DFT results

Calculations on SrCuSb (#194) (+2% biaxial strain in the (0001) plane) with GGA-PBEsol yield a volume of 25.7 Å^3/atom.
With DFT-LDA, we obtain for SnSi$_{2}$O$_{6}$ (#21) (+1% uniaxial strain along [010]) an E$_{strained}$ − E$_{unstrained}$ of 0.181 meV atom⁻¹ and a stress along the uniaxial loading direction (positive for tension) of 0.466 GPa.
With r²SCAN, we obtain for Sn$_{2}$CGe (#115) (remark: without LO-TO splitting) a maximum zone-center phonon frequency (no LO-TO splitting) of 479 1/cm.
Calculations on Pb$_{4}$SSe$_{2}$Te (#6) with GGA-PBE yield an E$_{f}$ of -0.43 eV atom⁻¹.
Calculations on Sr2CrReO6 (Fm-3m) with r²SCAN yield a largest on-site spin moment of 2.590 Bohr magnetons.
With GGA-PBE, we obtain for Ti4CrC5 (R-3m) (-0.5% biaxial strain in the (0001) plane) a net magnetization of 0.02 μB/atom.
With GGA-PBE, we obtain for MgZnSe$_{2}$ (#166) (at 1 GPa) a lowest zone-center optical phonon frequency (negative if imaginary) of 47.85 1/cm.
As measured, unstrained CaF2 (fluorite, Fm-3m) has a smallest direct gap of 11.7 eV (single crystal, Γ15-Γ1 interband transition, above exciton peak, reflection spectra). With GW (G₀W₀@PBE), we obtain for fluorite calcium fluoride (-0.5% uniaxial strain along [001]) a calculated smallest direct gap of 10.70 eV.
In the lab, LiGa (Fd-3m) shows a volume of 14.67 Å³/atom (diffraction). With r²SCAN, we obtain for NaTl-type LiGa a volume of 14.9 Å^3/atom.
Calculations on PtPd$_{2}$NiSi$_{4}$ (#6) (+2.25% uniaxial strain along [010], other dimensions held) with GGA-PBE yield an average DOS within approximately ±0.2 eV of the Fermi level of 0.300 states/eV per atom, an E$_{strained}$ − E$_{unstrained}$ of 4.413 meV atom⁻¹ and a stress along the uniaxial loading direction (positive for tension) of 4.421 GPa.
Calculations on Y2AlN3 (Immm) with SevenNet-l3i5+D3(BJ) (machine-learned potential) yield a volume of 12.6 Å^3/atom.
Calculations on HfZr3Si3Ge (Pm) with MACE-MPA-0 (machine-learned potential) yield a lowest zone-center optical phonon frequency (negative if imaginary) of 102.1 1/cm.
With GGA-PBE, we obtain for Hf3GeO8 (P-43m) (-1% biaxial strain in the (111) plane) a conduction-band effective mass of 1.42 m_0.
Calculations on GeSi$_{2}$N$_{4}$ (#6) (-1% biaxial strain in the (001) plane) with GGA-PBE (remark: doubtful) yield a hole effective mass (harmonic mean over directions) of 1.235 m_0 and an E$_{strained}$ − E$_{unstrained}$ of 3.374 meV atom⁻¹.
Calculations on B1 magnesium sulfide (+1.8% shear strain between [001] and [110]) with optB88-vdW yield a hole effective mass (harmonic mean over directions) of 0.538 m_0, an E$_{strained}$ − E$_{unstrained}$ of 1.008 meV atom⁻¹ and a shearing stress of 1.024 GPa.
Calculations on PbCd$_{2}$Se$_{3}$ (#164) with HSE yield a calculated E$_{gap}$ of 0.73 eV.
Calculations on AgPO3 (R3m) with r²SCAN yield a conduction-band effective mass of 0.46 m_0.
With GGA-PBEsol, we obtain for a freestanding sheet of ZrSSe (+1% biaxial strain in its plane) a hole effective mass (harmonic mean over directions) of 0.197 m_0, an E$_{strained}$ − E$_{unstrained}$ of 1.989 meV atom⁻¹ and a mean in-plane 2D stress (positive = tensile) of 0.841 N/m.
Calculations on La$_{2}$CoSnO$_{6}$ (#123) with vdW-DF-C09 (remark: doubtful: the k-mesh, or the interpolation on it, may be too coarse) yield an average DOS within approximately ±0.2 eV of the Fermi level of 0.171 states/eV per atom and a near-E$_{F}$ spin polarization of -19.27 %.
With GGA-PBE, we obtain for Cd3PSb (Cmme) a ρ of 5.915 g/cm3, an average distance from each atom to its closest neighbor of 2.740 Å, an a-axis lattice constant of 8.191 Å, a unit-cell edge length b of 9.900 Å, a unit-cell parameter c of 6.785 Å and an average distance from the Sb site to its 6 nearest neighbors of 3.030 Å.
Calculations on Li$_{3}$Fe$_{2}$NiO$_{6}$ (#12) with PBE+U yield a volume of 9.2 Å^3/atom.
With PET-OMat-S (machine-learned potential), we obtain for MnFe2Ni3 (C2/m) an E$_{f}$ of -0.04 eV atom⁻¹.
In the lab, GeTe (R3m) shows a formation enthalpy of -33.4 kJ/mol (298 K). With r²SCAN, we obtain for cubic germanium telluride (remark: doubtful: it includes the strain energy of another functional's geometry) an E$_{f}$ of 0.02 eV atom⁻¹.
With GGA-PBEsol, we obtain for SnGe$_{2}$S$_{3}$ (#156) a ρ of 4.837 g/cm3, an average distance from each atom to its closest neighbor of 2.646 Å, an a-axis lattice constant of 3.847 Å, a unit-cell parameter c of 9.648 Å and a mean distance between the S site and its first-shell neighbors of 2.704 Å.
With r²SCAN, we obtain for a sheet of CoCl2 (+1% uniaxial strain in its plane, at right angles to a shortest lattice vector) an ionization energy of 6.99 eV.
Calculations on KLaTi$_{2}$O$_{6}$ (#38) with MACE-MPA-0 (machine-learned potential) yield a lowest zone-center optical phonon frequency (negative if imaginary) of 57.65 1/cm.
Calculations on PbSi$_{4}$Ge$_{5}$ (#119) (+2% biaxial strain in the (001) plane, other dimensions held) with GFN1-xTB (tight binding) yield a calculated smallest direct gap of 0.157 eV.
Experimentally, VO (Fm-3m) has a volume of 8.74 Å³/atom (diffraction). Calculations on vanadium monoxide (#166) with GGA-PBE yield a volume of 9.7 Å^3/atom.
With r²SCAN, we obtain for Hg$_{2}$Cd$_{2}$S$_{3}$Se (#156) an E$_{f}$ of -0.48 eV atom⁻¹.
With GGA-PBEsol, we obtain for YSc$_{4}$In$_{3}$N$_{8}$ (#6) (+1% biaxial strain in the (001) plane) a largest In–ligand distance in the first coordination shell of 2.428 Å and a strain component in the direction normal to (001) of -0.536 %.
Calculations on Mn$_{3}$FeGe$_{4}$ (#146) (at 6 GPa) with GGA-PBE yield a net magnetization of 0.88 μB/atom.
With GFN1-xTB (tight binding), we obtain for 2H-germanium (-3% biaxial strain in the (0001) plane, other dimensions held) a calculated E$_{gap}$ of 0.00 eV.